crystal	symmetry	case	theory	remark	result	experimental value
C4H8Cl3MnN	Cmc21	-	r2SCAN+rVV10	has imaginary modes; without LO-TO splitting	highest optical phonon frequency at Γ 3380 1/cm	-
Rb6Si10O23	Amm2	-	r²SCAN	signs depend on the cell's orientation	piezoelectric constant e15 0.09 C/m²; piezoelectric constant e24 -0.02 C/m²; piezoelectric constant e31 0.08 C/m²; piezoelectric constant e32 -0.11 C/m²; piezoelectric constant e33 -0.09 C/m²	-
beta-disodium disulfide	P63/mmc	-	r²SCAN	-	volume 22.0 Å³ per atom	Na2S2 (R-3m): volume = 26.23 Å³/atom (diffraction)
SrCu(TeO3)2	C2/c	at 300 K	r²SCAN	-	ω at 50% κ_ph accumulation (100 nm grains) 53 1/cm; ω at 90% κ_ph accumulation (100 nm grains) 215 1/cm	-